Within GGA-PBEsol, InTi<sub>2</sub> in Cmcm, no. 63 is found to have a volume per atom of 18 Å3/atom. MgNiO<sub>2</sub> in Pmmm, no. 47 was studied in r²SCAN, where its volume per atom equals 9 Å3/atom. Within r²SCAN, Ag<sub>2</sub>AuGa<sub>4</sub>Sr in I4/mmm, no. 139 (+1.2% strain applied along the [001] axis) is found to have a volume per atom of 21 Å3/atom. Within HSE, B<sub>3</sub>CNi<sub>8</sub> in P422, no. 89 (under biaxial strain of +1.2% in the (110) plane) is found to have a volume per atom of 9 Å3/atom. Ga<sub>3</sub>In<sub>5</sub>SSe<sub>7</sub> in P3m1, no. 156 was studied in HSE06+D3, where its volume per atom equals 28 Å3/atom. CuMnZn<sub>6</sub> in P4/mmm, no. 123 was studied in PET-OMat-S (machine-learned potential), where its volume per atom equals 14 Å3/atom. Ga<sub>3</sub>NP<sub>2</sub> in P3m1, no. 156 was studied in r²SCAN, where its volume per atom equals 17 Å3/atom. Within HSE, AgPS in Pnma (at 1 GPa) is found to have a volume per atom of 21 Å3/atom. Within HSEsol, Cu<sub>3</sub>HfZr<sub>2</sub> in P4/mmm, no. 123 is found to have a volume per atom of 17 Å3/atom. Within HSE, AuCuPd<sub>2</sub>Sn<sub>2</sub> in P3m1, no. 156 is found to have a volume per atom of 17 Å3/atom. AlNb<sub>4</sub> in Fmmm, no. 69 (-1.5% strain applied along the [001] axis) was studied in GGA-PBEsol, where its volume per atom equals 17 Å3/atom. Within SevenNet-l3i5 (machine-learned potential), AlAs<sub>6</sub>In<sub>6</sub>Sb in R3m, no. 160 is found to have a volume per atom of 30 Å3/atom. SSe<sub>2</sub>Te<sub>3</sub>Zr<sub>3</sub> in P3m1, no. 156 was studied in rev-vdW-DF2, where its volume per atom equals 27 Å3/atom. Y3PdIn5 in P-62m (-1.5% uniaxial strain along [1-100]) was studied in HISS, where its volume per atom equals 24 Å3/atom. Te<sub>4</sub>Ti<sub>2</sub>V in P-1, no. 2 was studied in r²SCAN (remark: doubtful: the cells may be in different spin or electronic states, so their differences needn't come from the stated change), where its volume per atom equals 25 Å3/atom. Within r²SCAN, IrO<sub>3</sub>Sr in Imma, no. 74 is found to have a volume per atom of 12 Å3/atom. ZnSiO<sub>3</sub> (zinc metasilicate) in Ibam, no. 72 was studied in PET-OMat-S (machine-learned potential) (remark: doubtful: a label or description may not fit the structure that was computed), where its volume per atom equals 14 Å3/atom. Experimentally, ZnSiO3 (C2/c) has a volume of 11.05 Å³/atom (diffraction). Within HSE, RbCsSc2S4 in P-6m2 is found to have a volume per atom of 25 Å3/atom. As<sub>2</sub>Ba<sub>3</sub>OZn in P4/mmm, no. 123 was studied in HSE, where its volume per atom equals 33 Å3/atom. As<sub>2</sub>N<sub>2</sub>NiSnTh<sub>2</sub> in P-4m2, no. 115 was studied in GGA-PBEsol, where its volume per atom equals 18 Å3/atom. Cl<sub>5</sub>Cs<sub>2</sub>Tl in I4mm, no. 107 (-0.75% strain applied along the [110] axis) was studied in r²SCAN, where its volume per atom equals 37 Å3/atom. As measured, unstrained Cl5Cs2Tl (Pnma) has a volume of 32.49 Å³/atom (diffraction). Fe<sub>2</sub>Pd<sub>4</sub>S<sub>3</sub>Se in Cm, no. 8 was studied in GGA-PBEsol, where its volume per atom equals 14 Å3/atom. Cu<sub>6</sub>TiY<sub>2</sub> in P6/mmm, no. 191 was studied in MACE-MPA-0 (machine-learned potential), where its volume per atom equals 17 Å3/atom. Within GGA-PBEsol, Sc3InAlN5 in R3m (+1.5% biaxial strain in the (10-10) plane) is found to have a volume per atom of 11 Å3/atom.